Computed values

We ran DFT-r2SCAN on CRhTi₃ (Cmcm) and found that its mean atomic volume is 13.8 Å^3/atom. We ran DFT-r2SCAN on P₂ScY (P4/mmm) and found that its mean atomic volume is 21.0 Å^3/atom. We ran r²SCAN+rVV10 on C₁₂H₁₄Cl₂I₄N₂Pb (P2₁/c) and found that its mean atomic volume is 15.6 Å^3/atom. When HgPd₅S (P4/mmm) is calculated with DFT-r2SCAN, the mean atomic volume is 15.9 Å^3/atom. We ran r²SCAN+U on Co3NbO8 (Cc) and found that its mean atomic volume is 10.4 Å^3/atom. When LaNi3Sn2 (P-62m) is calculated with DFT-r2SCAN, the mean atomic volume is 18.4 Å^3/atom. When SrScB12 (P4/mmm) is calculated with DFT-r2SCAN, the mean atomic volume is 10.0 Å^3/atom. When In₃NiSr (Pnma) is calculated with DFT-r2SCAN, the mean atomic volume is 23.6 Å^3/atom. We ran r²SCAN+rVV10 on Cs₂Pu₃S₆ (C2/m) and found that its mean atomic volume is 32.0 Å^3/atom. When Ac₂Cs₂O₆Pu (C2/m) is calculated with DFT-r2SCAN, the mean atomic volume is 23.5 Å^3/atom. We ran r²SCAN+rVV10 on K2OsBr2Cl4 (C2/m) and found that its mean atomic volume is 26.7 Å^3/atom. When Ge₃InIr₄Sr₂ (P4̄m2) is calculated with DFT-r2SCAN, the mean atomic volume is 19.5 Å^3/atom. When La5Ag4Sn (P4/mmm) is calculated with DFT-r2SCAN, the mean atomic volume is 28.3 Å^3/atom. When B₄Rh₅Y₂ (Fmmm) is calculated with DFT-r2SCAN, the mean atomic volume is 13.5 Å^3/atom. When C₂₂H₂₀Br₂N₄O₆S₂ (P1̄) is calculated with r²SCAN+rVV10, the mean atomic volume is 10.5 Å^3/atom. We ran DFT-r2SCAN on F₆LiPdRb₂ (I4/mmm) and found that its mean atomic volume is 14.3 Å^3/atom. When F₆Na₂Os (P3̄1m) is calculated with DFT-r2SCAN, the mean atomic volume is 13.1 Å^3/atom. We ran DFT-r2SCAN on Cd₂HgO₃ (Imm2) and found that its mean atomic volume is 16.8 Å^3/atom. We ran DFT-r2SCAN on GaRu₂Zn₆ (C2/m) and found that its mean atomic volume is 13.8 Å^3/atom. Experiment gives C9H10Br2O (P-1) a volume of 11.26 Å³/atom (150 K, diffraction). We ran r²SCAN+rVV10 on C9H10Br2O (P-1) and found that its mean atomic volume is 10.8 Å^3/atom. In the lab, O7Si2Tm2 (C2/m) shows a volume of 12.69 Å³/atom (293 K, diffraction). When β-O₇Si₂Tm₂ is calculated with DFT-r2SCAN, the mean atomic volume is 12.6 Å^3/atom. When B₂Fe₅TaZr₂ (P4/mbm) is calculated with DFT-r2SCAN, the mean atomic volume is 11.8 Å^3/atom. We ran DFT-r2SCAN on La₂N₃Ta (C2/c) and found that its mean atomic volume is 16.6 Å^3/atom. When AuHfSi (Cmcm) is calculated with DFT-r2SCAN, the mean atomic volume is 17.1 Å^3/atom.